Computed values

In experiments on Ba2Ho(BO3)2Cl (P21/m), the volume is 15.98 Å³/atom (diffraction).
Task: estimate the r2SCAN+rVV10 result for Ba2Ho(BO3)2Cl (space group P21/m).
Answer: volume 16 Å³/atom

Task: estimate the r2SCAN result for calcium magnesium titanium oxide (CaMgTi2O6) (space group #137).
Answer: volume 11 Å³/atom